Calculated properties

Within vdW-DF3-opt1, BiBrSe (space group #186) (+2.25% biaxial strain parallel to (0001)) is found to have a lowest zone-center optical phonon frequency (negative if imaginary) of 21.30 1/cm.
Cu4SiGeTe6 (space group Cm) was studied in r²SCAN, where its theoretical density equals 5.867 g/cm³, its average nearest-neighbor distance equals 2.548 Å, its lattice parameter along the a axis equals 7.290 Å, its b lattice parameter equals 12.58 Å, its unit-cell edge length c equals 7.290 Å and its β (conventional cell) equals 108.4 deg.
Ag2TeY2 (space group #187) was studied in MACE-MPA-0 (machine-learned potential) (remark: without LO-TO splitting), where its top zone-centre optical mode equals 186 1/cm.
rocksalt PbSe (uniaxial [111] strain of -1.2%) was studied in B3LYP, where its cell volume per atom equals 31.0 Å³ per atom. In the lab, unstrained PbSe (Fm-3m) shows a volume of 28.71 Å³/atom (diffraction).
Within LDA, hexagonal InNi3 is found to have a magnetic moment of 0.07 μB/atom.
Within GGA-PBEsol, RuTi4 (space group #87) is found to have a lowest zone-center optical phonon frequency (negative if imaginary) of 127.7 1/cm.
Within PET-OMAD-S (machine-learned potential), HgLi4P2 (space group #166) is found to have a lowest zone-center optical phonon frequency (negative if imaginary) of 46.17 1/cm, an average lattice thermal conductivity at 300 K of 4.436 W m⁻¹ K⁻¹, a phonon thermal conductivity κ_ph in the plane normal to c at 300 K of 4.239 W m⁻¹ K⁻¹, a lattice thermal conductivity in the c direction at 300 K of 4.831 W m⁻¹ K⁻¹ and a κ_l,avg (300 K, no isotope scattering) of 4.494 W m⁻¹ K⁻¹.
Within r²SCAN, CdZn2SSe2 (space group Cm) (remark: without LO-TO splitting) is found to have a top zone-centre optical mode of 299 1/cm.
Within PET-MAD-S 1.6 (machine-learned potential), C6HfTa2W3 (space group #99) is found to have an enthalpy of formation of -0.32 eV atom⁻¹.
Within PBEsol+SOC, Y2Rh6BC (space group Fm-3m) is found to have an electronic DOS in a window of about ±0.2 eV centered on the Fermi energy of 0.568 states/eV per atom.
B2BrI5 (space group #6) (external pressure of 6 GPa) was studied in PBEsol+D3(BJ), where its cell volume per atom equals 25.5 Å³ per atom.
Within r²SCAN, CoNi (space group #221) is found to have a magnetic moment of 1.34 μB/atom. As measured, Co0.5Ni0.5 (alloy, Fm-3m) has a saturation moment per atom of 1.14 μB.
Within GGA-PBEsol, Cd4SSeTe2 (space group R3m) (-0.5% biaxial strain in the (0001) plane) is found to have a cell volume per atom of 30.0 Å³ per atom.
HfTi5N6 (space group P-6m2) was studied in LDA (remark: doubtful: it includes the strain energy of another functional's geometry), where its enthalpy of formation equals -2.28 eV atom⁻¹.
hexagonal MoP (-2% biaxial strain parallel to (11-20)) was studied in HISS (remark: without LO-TO splitting), where its top zone-centre optical mode equals 458 1/cm. In the lab, unstrained MoP (P-6m2) shows a highest zone-centre phonon of 409 cm⁻¹ (single crystal, Raman at room temperature).
GaO8V3 (space group #8) (uniaxial [010] strain of -1.2%) was studied in GGA-PBEsol (remark: without LO-TO splitting), where its top zone-centre optical mode equals 926 1/cm.